Simulation summary

At the DFT-PBEsol level, an isolated sheet of Sb₂TaNbS₈ shows a work function of 5.64 eV. At the DFT-PBE level, the (1 0 0) Ti₂GeSi₃ surface (C2) (thickness t = 4.2 Å) shows a work function of 4.23 eV. According to DFT-r2SCAN, the (1 0 0) facet of VWN₂ (vanadium tungsten nitride) (Imm2) (thickness t = 8.5 Å) has a work function of 4.60 eV. According to DFT-PBEsol, the (1 0 0) C38-type manganese aluminum germanide surface (thickness t = 9.6 Å) has a work function of 4.61 eV. At the DFT-HSE06 level, a Ta(W) center in a sheet of tungsten telluride (14.3% Ta doping) shows a work function of 5.05 eV. In experiments on VSe2 (P-3m1), the work function is 5 eV (film, 1 layer, 300 K, synchrotron photoemission). At the vdW-DF level, a sheet of VSe2 (P-3m1) (1 layer) shows a work function of 5.02 eV. Measurements on Au (Fm-3m) find a work function of 5.2 eV (clean surface, UPS). According to DFT-PBEsol, the (0001) surface of 4H-Au (P63/mmc) (4.8 Å film) has a work function of 5.64 eV. At the DFT-r2SCAN level, the (101̄0) facet of ZrVN₂ (zirconium vanadium nitride) (R3̄m) (thickness t = 3.6 Å) shows a work function of 3.70 eV. At the DFT (LDA) level, a film, in (010) orientation, of TiGeSi (with a thickness of about 8 Å, orientation given in the ordered crystal's own axes) shows a work function of 4.69 eV. At the DFT-PBE level, the (1 1 1) facet of Mg-Cd compound Mg₃Cd (Pm3̄m) (thickness t = 7.5 Å) shows a work function of 3.87 eV. According to DFT-PBEsol, the (11-20) surface of Nb2CN (R-3m) (9.4 Å film) has a work function of 3.82 eV. At the vdW-DF-C09 level, an isolated sheet of TaSnSe₄ (tantalum tin selenide) (P2/m) (2L) shows a work function of 5.63 eV. At the DFT-PBEsol level, the (110) surface of B2 CoFe (Pm-3m) (5.9 Å film) shows a work function of 4.99 eV. At the PBE+D3(BJ) level, a sheet of HfTe2 (P-3m1) (1 layer) shows a work function of 4.69 eV. According to DFT-PBE, the (110) surface of Ru2FeSn (Fm-3m) (4.3 Å film) has a work function of 4.37 eV. According to DFT-PBEsol, the (1 0 0) facet of TaNbC₂ (tantalum niobium carbide) (C2/m) (thickness t = 6.3 Å) has a work function of 4.16 eV. According to DFT (LDA), a film, in (001) orientation, of Ni-Cu compound NiCu₆ (roughly 8 Å in thickness, a {311} face of the cubic parent, outermost copper substituted with silver) has a work function of 4.59 eV. At the DFT-PBEsol level, the (0 1 0) facet of Sc₃CoC₄ (scandium cobalt carbide) (Immm) (thickness t = 4.3 Å) shows a work function of 4.25 eV. As measured, the (001) surface of Ir (Fm-3m) has a work function of 5.67 eV (fcc, single crystal, (001) face). At the vdW-DF-C09 level, the (0 0 1) face-centered cubic iridium surface (thickness t = 15.3 Å) shows a work function of 5.24 eV. According to DFT-PBEsol, the (0 0 1) facet of Mo-Pt compound MoPt₂ (Immm) (thickness t = 16.5 Å) has a work function of 5.54 eV. At the optB88-vdW level, the (112̄0) facet of Ir-Ga-Pb compound Ir₂GaPb (P6̄m2) (thickness t = 5.9 Å) shows a work function of 4.88 eV. In experiments on NbN (phase not stated), the work function is 3.92 eV. According to rev-vdW-DF2, the (101̄0) anti-NiAs-type niobium mononitride surface (thickness t = 5.1 Å) has a work function of 3.83 eV. According to DFT-PBEsol, the (101̄0) facet of WTiN₂ (tungsten titanium nitride) (P3̄m1) (thickness t = 9.9 Å) has a work function of 3.91 eV. Experimentally, the (111) surface of W (Im-3m) has a work function of 4.38 eV (single crystal, (111) face, from Richardson plot, thermionic emission). According to WC, the (1 1 1) bcc tungsten surface (thickness t = 3.6 Å) has a work function of 4.33 eV.